Computed values

Q: What does r2SCAN+D3(BJ) give for C9H5N (P-1) (+0.75% biaxial strain in the (001) plane)?
A: The lattice constant a is 3.790 Å, the lattice constant b is 8.842 Å, the lattice constant c is 10.15 Å, the density is 1.287 g/cm³, the mean distance to the nearest neighbour is 1.148 Å and the shortest distance from H to its first shell of neighbours is 1.081 Å.

Q: What does DFT-PBEsol give for anhydrous phase B (Mg14Si5O24) (-1% biaxial strain in the (001) plane)?
A: The volume is 9.7 Å³ per atom.
In the lab, unstrained Mg14Si5O24 (Pbam) shows a volume of 9.72 Å³/atom (diffraction).

Q: What does HSE06+D3(BJ) give for Hf2Zr2S5Te3 (Pm) (-2.4% uniaxial strain along [001])?
A: The density of states within about 0.4 eV of the Fermi level is 0.093 states/eV per atom.

Q: What does vdW-DF2 give for Sc2FeRu3C2P2 (Cm) (+0.8% biaxial strain in the (100) plane)?
A: The density of states within about 0.2 eV of the Fermi level is 0.413 states/eV per atom.

Task: estimate the PET-OMat-S (machine-learned potential) result for PtAu3Pd3Al (C2/c).
Answer: bulk modulus 160 GPa

Q: What does mBJ give for SnF4 (C2/c) (at 4 GPa) (remark: doubtful)?
A: The hole mass (harmonic mean over directions) is 4.427 m_e.

Q: What does SevenNet-l3i5 (machine-learned potential) give for Au3Ag4 (Immm)?
A: The bulk modulus is 111 GPa.

Q: What does DFT-HSE06 give for NaLaIn2I6 (R3)?
A: The electron effective mass is 1.61 electron masses.

Q: What does PET-OMat-S (machine-learned potential) give for Sc8SnSi3N2 (Amm2) (remark: without LO-TO splitting)?
A: The highest zone-center phonon is 576 cm⁻¹.

Q: What does PET-OMAD-S+D3(BJ) (machine-learned potential) give for C28H16S2 (P21/c) (remark: without LO-TO splitting)?
A: The highest zone-center phonon is 3136 cm⁻¹.

Q: What does DFT-r2SCAN give for Ba5CuZn4 (P4/mmm)?
A: The elastic constant C33 is 38.00 GPa, the elastic constant C44 is 14.84 GPa, the Poisson's ratio (Hill average) is 0.259, the longitudinal speed of sound in a polycrystal is 2.844 km/s, the transverse speed of sound in a polycrystal is 1.622 km/s and the elastic Debye temperature is 167.1 K.

Q: What does LAK give for Ti2PSb (P63/mmc) (-1% uniaxial strain along [11-20])?
A: The density of states within about 0.2 eV of the Fermi level is 0.353 states/eV per atom, the energy relative to the unstrained cell is 0.911 meV/atom and the uniaxial stress, positive in tension is -1.599 GPa.

Q: What does DFT-HSE06 give for In3AlSb4 (P4/mmm) (remark: doubtful: it includes the strain energy of another functional's geometry)?
A: The formation energy is 0.01 eV per atom.

Q: What does DFT-PBEsol give for 1T-SnSe2 (P-3m1)?
A: The theoretical band gap is 0.46 eV.
In the lab, it shows a band gap of 1.0 eV (n-type).

Task: estimate the DFT-r2SCAN result for TlFeSe2 (C2/m) (remark: not the ground state; doubtful).
Answer: volume 24.5 Å³ per atom
In the lab, TlFeSe2 (C2/m) shows a volume of 25.75 Å³/atom (diffraction).

Q: What does DFT-r2SCAN give for Sr2Co2CP2 (C2/m)?
A: The volume is 17.4 Å³ per atom.

Q: What does DFT-PBEsol give for Ga2Al2PSb3 (P1) (P1 order with 42% unlike pairs)?
A: The hole mass (harmonic mean over directions) is 0.137 m_e and the energy relative to the C2 order is 9.563 meV/atom.

Task: estimate the r2SCAN-L result for Cd2MnReO6 (Fm-3m) (remark: doubtful).
Answer: theoretical band gap 0.00 eV

Q: What does rev-vdW-DF2 give for ZrSn2S4Se2 (Cm) (+2.4% uniaxial strain along [010])?
A: The energy relative to the unstrained cell is 4.211 meV/atom and the uniaxial stress, positive in tension is 2.309 GPa.

Q: What does GFN1-xTB (tight binding) give for Ag7Al (Fmmm) (+3% shear strain between [010] and [100])?
A: The energy relative to the unstrained cell is 1.774 meV/atom and the shear stress is 0.975 GPa.

Q: What does DFT-r2SCAN give for CeV2 (P6/mmm)?
A: The density of states within about 0.2 eV of the Fermi level is 1.746 states/eV per atom, the mean Fermi velocity is 2.335 10⁵ m/s, the elastic constant C11 is 143.5 GPa, the elastic constant C12 is 101.8 GPa, the elastic constant C13 is 65.31 GPa and the elastic constant C33 is 105.2 GPa.

Task: estimate the DFT-r2SCAN result for Ga7P2As3Sb2 (Cm) (at 2 GPa).
Answer: lattice constant a 28.74 Å, lattice constant b 4.022 Å, lattice constant c 5.672 Å, density 5.263 g/cm³, mean distance to the nearest neighbour 2.420 Å and shortest distance from As to its first shell of neighbours 2.430 Å

Task: estimate the DFT-PBEsol result for Li2UF8 (I4/mmm).
Answer: hole mass (harmonic mean over directions) 2.925 m_e

Task: estimate the TASK result for CsPo (Pbam) (+2% biaxial strain in the (001) plane).
Answer: theoretical band gap 1.50 eV